Calculated properties

When pyrochlore Hf2Lu2O7 is calculated with DFT-HSE06, the calculated band gap is 4.23 eV.

As measured, BaS3 (P-421m) has a band gap of 2.51 eV (nanostructure, diffuse reflectance). We ran M06-2X on BaS3 [#63] and found that its calculated band gap is 3.94 eV.